DFT results

At the HSEsol level, Na3Li(SO4)2·6H2O in R3c shows a volume of 9 Å3/atom. According to r2SCAN+D4, AlB2-type ScB2 has a lattice constant a of 3.133 Å and a unit-cell parameter c of 3.508 Å. Experiment gives it a = 3.146, c = 3.518 Å (hexagonal). At the r2SCANh level, orthorhombic Pb2V3O18Se5 in Pnma, #62 shows a lattice constant a of 17.001 Å, a b of 10.715 Å and a unit-cell parameter c of 9.041 Å. When Pb2V3O18Se5 (Pnma) is measured, a = 17.013, b = 10.71, c = 9.059 Å (293 K, diffraction, on the paper's own axes). According to BEEF-vdW, with its ensemble's spread, Ni2HfGa in Fm-3m has a formation enthalpy of -0.5 eV per atom. According to DFT (r2SCAN), cubic SiAs2 has a lattice constant a of 6.057 Å. Measurements on it find a = 6.023 Å (diffraction). According to vdW-DF-cx, cubic TiSrO3 (remark: without LO-TO splitting) has a highest-frequency Γ mode without LO–TO splitting of 535 1/cm. Experiment gives TiSrO3 (Pm-3m) a highest zone-centre phonon of 546.1 cm⁻¹ (cubic perovskite, single crystal, 300 K, FTIR reflectivity). At the r2SCAN+D3 level, tetragonal FeCuS2 in I-42d, #122 (remark: D3 may have made this false) shows a lattice constant a of 5.232 Å and a unit-cell parameter c of 10.329 Å. In experiments on it, a = 5.299, c = 10.434 Å (chalcopyrite). According to DFT (PBEsol), chalcopyrite InCuTe2 has a K0 of 51 GPa. Experiment gives it a bulk modulus of 45.4 GPa.